DFT results

According to DFT-HSE06, Zn2SnAs2Se (I-4m2) has a computed E_gap of 0.96 eV.
According to DFT-PBEsol, silica (Cc) has a computed E_gap of 5.63 eV. In the lab, SiO2 (amorphous, fused silica) shows a band gap of 9.0 eV (298 K).
At the DFT-HSE06 level, RbGe (P-43n) shows a computed E_gap of 1.68 eV.
At the r2SCAN+rVV10 level, Cs3VTe4 (Cmc2_1) shows a computed E_gap of 1.13 eV.
At the r2SCAN+rVV10 level, Sr2LaGe3O9 (P-3m1) shows a computed E_gap of 0.00 eV.
At the DFT-HSE06 level, InAl4As5 (P21) shows a computed E_gap of 2.25 eV.
At the DFT-r2SCAN level, cadmium indium sulfide (P-42m) shows a computed E_gap of 1.86 eV. As measured, CdIn2S4 (thiospinel, Fd-3m) has a band gap of 2.3 eV (powder, UV-vis/NIR diffuse reflectance).
At the DFT-HSE06 level, pyrite-type MnSe2 (Pa-3) shows a computed E_gap of 1.61 eV.
According to r2SCAN+rVV10, Bi4CuNb6Te10 (I-43m) has a computed E_gap of 0.00 eV.
At the DFT-PBEsol level, Cd4InO5 (I4/m) shows a computed E_gap of 0.00 eV.
According to r2SCAN+U, stannite-type Cu2FeGeS4 has a computed E_gap of 1.11 eV.
According to DFT-HSE06, SnGeS2 (Pmc2_1) has a computed E_gap of 1.30 eV.
At the DFT-HSE06 level, K2Na2ZnAs2 (R-3m) shows a computed E_gap of 1.24 eV.
According to DFT-HSE06, Au2AlRhO4 (P-3m1) has a computed E_gap of 2.01 eV.
According to DFT-HSE06, KCaSiH3Br2 (Pna2_1) has a computed E_gap of 4.23 eV.
At the DFT-HSE06 level, CaFeN (P4/mmm) shows a computed E_gap of 0.00 eV.
According to DFT-HSE06, Tl2Zn3Se4 (P2/c) has a computed E_gap of 1.91 eV.
At the r2SCAN+U level, CmVO4 (P21/c) shows a computed E_gap of 3.30 eV.
At the r2SCAN+rVV10 level, NaLiY3Te2Se3 (R3m) shows a computed E_gap of 0.00 eV.
According to DFT-HSE06, B3 magnesium selenide has a computed E_gap of 3.62 eV. Experimentally, it has a band gap of 4.0 eV (zincblende).
At the HSEsol level, IrAlSi6 (R-3) shows a computed E_gap of 0.84 eV.
According to DFT-HSE06, BAsO3 (R3) has a computed E_gap of 5.43 eV.
At the DFT-HSE06 level, VWN2 (Pbcm) shows a computed E_gap of 1.23 eV.
According to r2SCANh, LiGaAl3P3S2 (Cmc21) has a computed E_gap of 2.96 eV.
At the r2SCAN+rVV10 level, BeF2 (P42/nmc) shows a computed E_gap of 9.65 eV.
According to DFT-r2SCAN, SnGeTe2 (P6_3mc) has a computed E_gap of 0.41 eV.
At the DFT-HSE06 level, GdTaO3 (P21) shows a computed E_gap of 2.37 eV.
According to DFT-HSE06, PtSnO4 (C2/m) has a computed E_gap of 2.98 eV.
At the r2SCAN+rVV10 level, PtSnSe (P2_13) shows a computed E_gap of 0.61 eV.
According to r2SCANh, BaCu14O8 (P3_121) has a computed E_gap of 1.88 eV.
According to DFT-HSE06, Zn2SnSiSb4 (I-4) has a computed E_gap of 0.92 eV.
At the DFT-HSE06 level, Mo4Te5Se3 (Cm) shows a computed E_gap of 1.33 eV.